Computed values

Task: estimate the LDA result for the B2 W₀.₅Mo₀.₅ (110) surface (Pm-3m, No. 221) (slab thickness = 17.9 Å).
Answer: mean density of states in a window of roughly ±0.2 eV centred on E_F 0.657 states/eV per atom

Task: estimate the LDA result for a 2D sheet of ordered W₀.₅Mo₀.₅O₃ (Amm2, No. 38) (2 ML) (remark: doubtful).
Answer: workfunction 8.26 eV

Q: What does PBE give for La₂TiBiO₆ (R3, No. 146)?
A: The unit-cell parameter a is 5.967 angstrom and the unit-cell edge length c is 16.01 angstrom.

Task: estimate the PBEsol result for the SnS (010) surface (Pnma, No. 62) (slab thickness = 8.0 Å).
Answer: mean nearest-neighbour (NN) spacing 2.553 angstrom, extent of the slab's atomic coordinates along the surface normal 5.898 angstrom and shortest interatomic distance 2.509 angstrom

Q: What does r²SCAN give for ordered Sc₀.₅Al₀.₅BN₂ (P3m1, No. 156)?
A: The V/N is 9.1 Å³/atom.

Q: What does LDA give for BaAgAs (P6₃/mmc, No. 194) (remark: doubtful: it includes the strain energy of another functional's geometry)?
A: The E_f is -0.79 eV atom⁻¹.

Experiment gives bulk HgSe (F-43m) a band gap of 0.0 eV (zero-gap material).
Task: estimate the HSE06@PBE result for the HgSe (10-10) surface (P3₂21, No. 154) (slab thickness = 8.7 Å).
Answer: calculated energy gap 1.79 eV

Q: What does PBEsol give for a neutral As monovacancy (VAs) (site 4 of 4) in ordered Ga₀.₇₅Al₀.₂₅As (P1, No. 1) (biaxial ε_∥ = +1% in (001) ({311} in cubic indices), 32 atoms/cell, μ_i from the pure elements)?
A: The formation enthalpy is 3.43 eV.

Q: What does MACE-MPA-0 (machine-learned potential) give for Zr₄H₇O (P-43m, No. 215)?
A: The V/N is 9.6 Å³/atom.

Q: What does LDA (VWN) give for the (11-20) surface of Ag (R-3m) (8.6 Å film)?
A: The mean density of states in a window of roughly ±0.2 eV centred on E_F is 0.343 states/eV per atom.

When CoNi3 (alloy, Fm-3m) is measured, the saturation moment per atom is 0.9625 μB (magnetic induction).
Q: What does WC give for CoNi₃ (P6₃/mmc, No. 194)?
A: The net magnetization is 0.92 μ_B/atom.

Q: What does r²SCAN give for a neutral Al monovacancy (VAl) (site 1 of 7) in WAl₄ (P1, No. 1) (supercell of 30 atoms) (remark: doubtful)?
A: The mean density of states in a window of roughly ±0.4 eV centred on E_F is 0.394 states/eV per atom.

Q: What does HSEsol give for a neutral As vacancy (next to 1 Al and 3 Ga) in Ga2AlAs3 (P3m1) (24-atom cell) (remark: doubtful: the step to a band edge, which was taken from another method's bands, may not hold here)?
A: The calculated electronic gap between occupied and empty levels is 0.000 eV.

Task: estimate the r²SCAN result for AgCu₅Sn₂ (Pmm2, No. 25).
Answer: mean density of states in a window of roughly ±0.4 eV centred on E_F 0.246 states/eV per atom

Q: What does PW91 give for Sb at the Te position (SbTe) (site 3 of 3) in ordered MoS₀.₅Te₁.₅ (P3m1, No. 156) (8.33% Sb doping) (remark: doubtful: the moment doesn't fit the electron count, so bands are partly filled on this k-mesh)?
A: The calculated electronic gap between occupied and empty levels is 0.000 eV.

Task: estimate the LDA result for NiAs-type PtPb.
Answer: mean density of states in a window of roughly ±0.2 eV centred on E_F 0.525 states/eV per atom and mean Fermi speed 7.448 10⁵ m/s